Simulation summary

* LiCuVO4 (Imma): DFT (PBEsol) volume per atom 10 Å3/atom [observed: volume 10.26 Å³/atom (diffraction)]
* post-perovskite calcium iridate: revPBE (remark: in its own antiferromagnetic order) net spin moment 0.0 μ_B/atom [observed: saturation moment per atom 0.008 μB (polycrystal, 5 K, SQUID magnetometry)]
* L12 Pd3Y: SCAN net spin moment 0.0 μ_B/atom
* InSmBa2Se5 (Cmc21): BEEF-vdW formation energy per atom -1.7 eV atom⁻¹
* Ga2Na2GeS6 (Fdd2), r2SCAN-optimized structure: r²SCANh calculated E_g^dir 3.89 eV [observed: band gap 3.1 eV (orthorhombic)]
* Ta2K3AsSe11 (Cc), after r2SCAN+rVV10 structural relaxation: DD-RSH-CAM with spin-orbit coupling calculated E_g^dir 2.31 eV
* B27-titanium monoboride: vdW-DF2 net spin moment 0.0 μ_B/atom
* K4Si23 (Pm-3n): r²SCAN+rVV10 formation energy per atom 0.0 eV atom⁻¹
* molybdenum (Mo): OFR2 v_L 6.57 km s⁻¹, transverse elastic wave velocity 3.48 km s⁻¹, Debye characteristic temperature 464 K [observed: longitudinal speed of sound 6.25 km/s (polycrystal, 295 K), transverse speed of sound 3505 m/s, or 3.505 km/s (293 K), Debye temperature 450 K (calorimetric, low-temperature limit)]
* phenakite-type dilithium molybdate: MS2 unit-cell edge length a 14.299 Å, length of lattice vector c 9.521 Å [observed: a = 14.318, c = 9.576 Å (150 K, diffraction)]
* ottemannite tin sesquisulfide: BEEF-vdW formation energy per atom -0.4 eV atom⁻¹ [observed: formation enthalpy -263.6 kJ/mol (orthorhombic, 298 K)]
* strontium digermanide (SrGe2) (P-3m1): r2SCAN meta-GGA formation energy per atom -0.6 eV atom⁻¹
* Pd2EuSi2 (I4/mmm): r²SCANh unit-cell edge length a 4.246 Å, length of lattice vector c 9.900 Å [observed: a = 4.16 Å (50 K)]
* gadolinium aluminate perovskite (Pnma): BLYP (remark: of the electrons alone, at long wavelengths) refractive index 2.10, double refraction 0.0303
* barium zinc oxysulfide (BaZnOS) (Cmcm): HSEsol unit-cell edge length a 3.918 Å, b 12.743 Å, length of lattice vector c 6.046 Å [observed: a = 3.962, b = 12.854, c = 6.117 Å (240 K, diffraction, on the paper's own axes)]
* rock-salt manganese(II) sulfide: DFT (PBE) (remark: in its own antiferromagnetic order) net spin moment 0.0 μ_B/atom
* Fe3Si (Fm-3m): r²SCAN0 G_iso 86.0 GPa, isotropic modulus of elasticity E 214 GPa, isotropic Poisson's ratio 0.243 [observed: shear modulus 88 GPa (experimental value quoted from Rausch and Kayser), Young's modulus 203.07 GPa]
* CuB2O4 (I-42d): r²SCANh calculated E_g^dir 2.96 eV [observed: band gap 4.0 eV (tetragonal, single crystal, optical absorption)]
* brown phase CuNd2BaO5: r²SCAN+U (remark: 4f moments left out) net spin moment 0.1 μ_B/atom
* defect chalcopyrite zinc gallium selenide (I-4), r2SCAN-optimized structure: B3LYP calculated band gap 2.8 eV [observed: band gap 2.2 eV (defect chalcopyrite, 298 K, approximate)]
* spinel cadmium chromium selenide (Fd-3m): revPBE K_0 61 GPa [observed: bulk modulus 81 GPa (powder, 300 K, synchrotron XRD in helium)]
* quartz-type gallium orthoarsenate: PBE0 K_0 35 GPa
* Ba3MgTa2O9 (P-3m1), on the r2SCAN+rVV10 structure: r2SCAN meta-GGA high-frequency dielectric constant ε_∞ 4.27
* Pb2Nb2O15Se4 (C2/c), r2SCAN-optimized structure: evGW0 calculated band gap 4.9 eV [observed: Pb2Nb2O15Se4 (monoclinic): band gap 3.15 eV]
* tetragonal bismuth oxide iodide (P4/nmm): revPBE+D3 formation energy per atom -1.0 eV atom⁻¹
* beta-gallium(III) oxide: rev-vdW-DF2 formation energy per atom -2.0 eV atom⁻¹ [observed: formation enthalpy -1089 kJ/mol (298 K, Kubaschewski thermochemical tables)]
* monoclinic Al13Fe4: B3LYP spin magnetic moment μ_S on the iron atom 1.77 μB
* Fe2Ta (P63/mmc): rVV10 unit-cell edge length a 4.784 Å, length of lattice vector c 7.898 Å [observed: a = 4.816, c = 7.868 Å (C14)]
* thiospinel zinc thiochromite: PBE0 calculated E_g^dir 2.49 eV
* gold monoiodide (AuI) (P42/ncm): MS2 volume per atom 33 Å3/atom [observed: volume 32.48 Å³/atom (diffraction)]
* lutetia (Lu2O3) (Ia-3): BEEF-vdW G_iso 68.7 GPa, isotropic modulus of elasticity E 178 GPa, isotropic Poisson's ratio 0.295, elastic constant C11 224 GPa, elastic constant C12 106 GPa, elastic constant C13 106 GPa [observed: shear modulus 69.31 GPa (Mn2O3 type, polycrystal, 293 K, 96% dense, resonance), Young's modulus 200 GPa (ceramic), Poisson's ratio 0.287 (293 K)]
* SmNaP2S6 (P21/c), r2SCAN-optimized structure: r²SCAN0 (remark: 4f levels left out) calculated E_g^dir 4.84 eV